Simulation summary

CdNi2O4 [I41/amd] was studied in PBEsol, where its magnetic moment equals 0.28 Bohr magnetons per atom.
La2FeAlO6 [#123] was studied in PBEsol (remark: doubtful), where its magnetic moment equals 0.25 Bohr magnetons per atom.
Within PBEsol+U, HFeO2 [#2] (under an applied pressure of 4 GPa) is found to have a magnetic moment of 0.00 Bohr magnetons per atom.
Within PBE, Mn6Pt5Ni [#47] is found to have a magnetic moment of 2.20 Bohr magnetons per atom.
Within r²SCAN, BaSrFeBiO6 [#216] (remark: not the ground state) is found to have a magnetic moment of 0.30 Bohr magnetons per atom.
MgNd2Cu2 [P4/mbm] was studied in PBEsol, where its magnetic moment equals 1.48 Bohr magnetons per atom.
Within PBEsol, MgCo3O4 [#156] (remark: not the ground state) is found to have a magnetic moment of 1.08 Bohr magnetons per atom.
Fe3NiB4 [#44] (under biaxial strain of +2.4% in the (010) plane) was studied in PBE, where its magnetic moment equals 0.45 Bohr magnetons per atom.
CoPd [#221] was studied in PBEsol, where its magnetic moment equals 1.11 Bohr magnetons per atom. Experimentally, CoPd (alloy, Fm-3m) has a saturation moment per atom of 1.165 μB (magnetic induction).
Within PBE, hexavanadium tridecaoxide [#12] (under biaxial strain of -1.5% in the (001) plane) is found to have a magnetic moment of 0.21 Bohr magnetons per atom.
Within PBE, gadolinium cuprate [#139] is found to have a magnetic moment of 2.00 Bohr magnetons per atom.
Within LDA, iron selenide [#194] is found to have a magnetic moment of 0.79 Bohr magnetons per atom.